Simulation summary

At the MACE-MPA-0 (machine-learned potential) level, silver gold oxide (AgAu3O4) (space group P-1, No. 2) shows a transverse speed of sound in a polycrystal of 1.442 km/s and an elastic Debye temperature of 189.5 K.
At the SevenNet-0 (machine-learned potential) level, La10ZnAgPb6 intermetallic (space group P-31m, No. 162) (remark: doubtful: the cell and its end members may not have kept one structure) shows an energy of mixing from La5ZnPb3 and La5AgPb3 in the P63/mcm structure of 0.927 meV/atom.
According to PET-MAD-S 1.6 (machine-learned potential), the (110) facet of HfTiNbPd intermetallic (space group P4mm, No. 99) (6.9-Å-thick slab) has a surface energy of 2.00 J/m².
According to GGA-PBEsol, Co2Pt3Cu3 intermetallic (space group R3m, No. 160) has a formation energy of 0.09 eV per atom.
At the HSE level, the (10-10) facet of palladium nickel fluoride (PdNiF6) (space group R-3, No. 148) (5.7-Å-thick slab) shows a magnetic moment of 0.13 μB per atom.
At the r²SCAN level, Li4SrBi2 intermetallic (space group C2/m, No. 12) shows an onset of strong absorption (10 per μm) of 2.120 eV, a reflectance at 589 nm of 38.09 %, a refractive index at 589 nm of 4.176, an extinction coefficient at 589 nm of 0.438, a refractive index at 193 nm of 0.881 and an extinction coefficient at 193 nm of 1.852.
According to GGA-PBEsol, the (100) facet of indium(III) sulfide (space group P21/m, No. 11) (12.4-Å-thick slab) has a mean distance to the nearest neighbour of 2.474 Å, a distance between the film's outermost nuclei of 12.67 Å and a shortest distance between two atoms of 2.390 Å.
At the GGA-PBEsol level, the (100) facet of V3Mo8 intermetallic (space group C2/m, No. 12) (9.4-Å-thick slab) shows a work function of 4.42 eV.
At the r2SCAN+D3(BJ) level, diphosphorus trisulfide (space group Pnma, No. 62) shows a density of 2.584 g/cm³, a mean distance to the nearest neighbour of 2.132 Å, a lattice constant a of 10.89 Å, a lattice constant b of 3.328 Å, a lattice constant c of 11.22 Å and a mean distance from P to its 3 nearest neighbours of 2.250 Å.
At the MACE-MPA-0 (machine-learned potential) level, Nb_{Cd} in chalcopyrite cadmium silicon arsenide (1/10 substitution) shows a substitution energy of 0.78 eV.
At the GGA-PBEsol level, As substituting for Ge (site 1 of 2) in Y8Ge5Sn (space group I-4) (1 in 10) shows a substitution energy of -0.97 eV.
At the MS-PBEl level, the (110) facet of LiMoOsAl intermetallic (space group F-43m, No. 216) (8.5-Å-thick slab) (remark: doubtful: it includes the strain energy of another functional's geometry) shows a surface energy of 2.43 J/m².
At the HSE level, a thin film exposing the (11-20) face of thallium cadmium indium bromide (TlCdInBr6) (with a thickness of about 10 Å) shows an ionization energy of 7.54 eV.
According to r2SCAN+SOC, Pb_{Mg} in Ba2MgAu intermetallic (space group R3m, No. 160) (1/7 substitution) has a density of states within about 0.4 eV of the Fermi level of 0.895 states/eV per atom.
According to r²SCAN, Ag_{Rh} in IrRh2Co4 intermetallic (space group C2/m, No. 12) (1/10 substitution) has a density of states within about 0.4 eV of the Fermi level of 0.971 states/eV per atom, a spin polarisation near the Fermi level of -52.95 %, a net spin moment of the cell of 48.89 μB and a largest spin moment on one atom of 2.059 μB.
According to HSE, a thin film exposing the (110) face of Ba3Ga2 intermetallic (ca. 12 Å thick, outermost barium exchanged for calcium) has a density of states within about 0.2 eV of the Fermi level of 0.606 states/eV per atom.
According to M06, In_{Ga} in Cu2Ga2Se3Te (space group C2, No. 5) (1/8 substitution) has a computed widest gap near the Fermi level of 1.791 eV and a computed gap between filled and empty levels of 1.791 eV.
According to GGA-PBEsol, v_{O}^0 in Sc4CNO2 (space group I4/mmm, No. 139) (supercell size: 40 atoms) has a density of states within about 0.4 eV of the Fermi level of 0.215 states/eV per atom.
At the r2SCANh level, Ce_{Ba} (site 1 of 2) in barium tungsten oxide (Ba2WO5) (space group Pnma, No. 62) (1/8 substitution) shows a computed widest gap near the Fermi level of 2.275 eV, a computed gap between filled and empty levels of 0.000 eV and a largest spin moment on one atom of 0.991 μB. Experiment gives undoped Ba2WO5 (Pnma) a band gap of 3.9 eV (powder, UV-vis diffuse reflectance).
According to rev-vdW-DF2, the (10-10) facet of CaPt2In intermetallic (space group P63/mmc, No. 194) (3.9-Å-thick slab) has a computed band gap of 0.00 eV.
According to MACE-MPA-0 (machine-learned potential), Ga_{Au} (site 4 of 4) in Au9CuIn2 intermetallic (space group P4/mmm, No. 123) (1/18 substitution) has a substitution energy of -0.21 eV.
At the r2SCAN+D3(BJ) level, the (010) facet of copper indium sulfide (space group Pna21, No. 33) (3.9-Å-thick slab) shows an ionization energy of 5.32 eV. Experiment gives CuInS2 (I-42d) an ionisation energy of 5.05 eV.
At the HISS level, the (10-11) facet of strontium magnesium arsenide (SrMg2As2) (space group P-3m1, No. 164) (13.5-Å-thick slab) shows an electron affinity of 1.99 eV.
At the PET-OMat-S (machine-learned potential) level, Mn3FeNi2 intermetallic (space group P4/mmm, No. 123) shows a volume of 12.1 Å³ per atom.